cubic CaFeO3 (Pm-3m), on the lattice of SrFeO3
functional: PBEsol
remark: without LO-TO splitting
highest zone-center phonon frequency: 543 cm-1

tetragonal MgAg$_{2}$SiS$_{4}$ (I$\bar{4}$2m, #121), at a pressure of 2 GPa
functional: LDA
remark: without LO-TO splitting
highest zone-center phonon frequency: 515 cm-1

rhombohedral Zn$_{2}$AlGa$_{3}$O$_{8}$ (R$\bar{3}$m, #166)
functional: r2SCAN
remark: without LO-TO splitting
highest zone-center phonon frequency: 725 cm-1

hexagonal BaMgPH (P6$_{3}$mc, #186), -3% (0001) biaxial strain, out-of-plane dimension fixed
functional: HSE06
remark: without LO-TO splitting
highest zone-center phonon frequency: 1217 cm-1

cubic HfNb$_{3}$C$_{4}$ (Pm$\bar{3}$m, #221)
functional: PET-OMat-S (machine-learned potential)
remark: without LO-TO splitting
highest zone-center phonon frequency: 591 cm-1

In3Al3P2As4 (P3m1)
functional: PBEsol
remark: without LO-TO splitting
highest zone-center phonon frequency: 424 cm-1

rhombohedral Ti$_{2}$CuAl$_{3}$ (R$\bar{3}$m, #166), +0.75% equibiaxial strain in (11$\bar{2}$0)
functional: MACE-MPA-0 (machine-learned potential)
remark: without LO-TO splitting
highest zone-center phonon frequency: 456 cm-1

InCoCu2Sn8 (I4/mmm)
functional: PBEsol
remark: without LO-TO splitting
highest zone-center phonon frequency: 164 cm-1

monoclinic GaIn$_{3}$P$_{3}$Sb (Cm, #8)
functional: PBEsol
remark: without LO-TO splitting
highest zone-center phonon frequency: 307 cm-1

rhombohedral BaSeSO$_{6}$ (R3, #146), +1.6% equibiaxial strain in (0001)
functional: PET-OMAD-S+D3(BJ) (machine-learned potential)
remark: without LO-TO splitting
highest zone-center phonon frequency: 1221 cm-1

CaAu4Sb2 (R-3m)
functional: r2SCAN
remark: without LO-TO splitting
highest zone-center phonon frequency: 158 cm-1

tetragonal CdZnGe$_{2}$Sb$_{4}$ (I$\bar{4}$, #82)
functional: r2SCAN
remark: without LO-TO splitting
highest zone-center phonon frequency: 221 cm-1

WZ InAs, uniaxial strain ∥ [0001]: -0.8%
functional: GFN1-xTB (tight binding)
remark: without LO-TO splitting
highest zone-center phonon frequency: 235 cm-1
observed: InAs (P63mc): highest zone-centre phonon 217.2 cm⁻¹ (nanostructure, 78 K, Raman scattering)

tetragonal PoGa$_{2}$S$_{4}$ (I4/m, #87), +3.6% equibiaxial strain in (001)
functional: PBEsol
remark: without LO-TO splitting
highest zone-center phonon frequency: 391 cm-1

rhombohedral CdSiF$_{6}$ (R$\bar{3}$, #148)
functional: PBEsol
remark: without LO-TO splitting
highest zone-center phonon frequency: 688 cm-1

RbKBr2F2 (Cmcm), +3% biaxial strain in the (100) plane
functional: r2SCAN
remark: without LO-TO splitting
highest zone-center phonon frequency: 274 cm-1

CoNiAl2 (P4/mmm)
functional: r2SCAN
remark: without LO-TO splitting
highest zone-center phonon frequency: 392 cm-1

Hf2Se (P63/mmc)
functional: CHGNet 0.3.0 (machine-learned potential)
remark: without LO-TO splitting
highest zone-center phonon frequency: 201 cm-1

Sc2AlN3 (C2/m)
functional: HSE06
remark: without LO-TO splitting
highest zone-center phonon frequency: 779 cm-1

orthorhombic ordered Cs$_{0.75}$Rb$_{0.25}$I (Cmmm, #65)
functional: r2SCAN
remark: without LO-TO splitting
highest zone-center phonon frequency: 70 cm-1

tetragonal Nb$_{4}$Mo (I4/m, #87), +1% (001) biaxial strain, out-of-plane dimension fixed
functional: r2SCAN
remark: without LO-TO splitting
highest zone-center phonon frequency: 212 cm-1

tetragonal TaRh (P4/mmm, #123)
functional: PBEsol
remark: without LO-TO splitting
highest zone-center phonon frequency: 200 cm-1

orthorhombic BaO$_{3}$ (Aea2, #41), at a pressure of 2.5 GPa
functional: r2SCAN
remark: without LO-TO splitting
highest zone-center phonon frequency: 927 cm-1

orthorhombic Al$_{2}$Sn$_{2}$Se$_{3}$S (Fmm2, #42), -4.5% strain along the [010] axis, no transverse cell relaxation
functional: r2SCAN
remark: without LO-TO splitting
highest zone-center phonon frequency: 454 cm-1

tetragonal BaCuF$_{4}$ (P4/mbm, #127)
functional: r2SCAN
remark: without LO-TO splitting
highest zone-center phonon frequency: 493 cm-1

tetragonal BSi$_{2}$P (I$\bar{4}$2d, #122)
functional: AM05
remark: without LO-TO splitting
highest zone-center phonon frequency: 766 cm-1

monoclinic RhTeS$_{2}$ (C2/m, #12), +2.4% (001) biaxial strain, out-of-plane dimension fixed
functional: HSE06
remark: without LO-TO splitting
highest zone-center phonon frequency: 355 cm-1

AgCd2AlSe4 (I-42m)
functional: PET-MAD-S 1.6 (machine-learned potential)
remark: without LO-TO splitting
highest zone-center phonon frequency: 342 cm-1

tetragonal MoV$_{2}$N (P4/nmm, #129)
functional: SevenNet-l3i5 (machine-learned potential)
remark: without LO-TO splitting
highest zone-center phonon frequency: 624 cm-1

hexagonal YNi$_{3}$Au$_{2}$ (P6/mmm, #191)
functional: SevenNet-l3i5 (machine-learned potential)
remark: without LO-TO splitting
highest zone-center phonon frequency: 243 cm-1

tetragonal FeCuN (P4/nmm, #129)
functional: r2SCAN
remark: doubtful; without LO-TO splitting
highest zone-center phonon frequency: 537 cm-1

cubic IrRhZnGa (F$\bar{4}$3m, #216), -1.5% equibiaxial strain in (110)
functional: PBEsol
remark: without LO-TO splitting
highest zone-center phonon frequency: 244 cm-1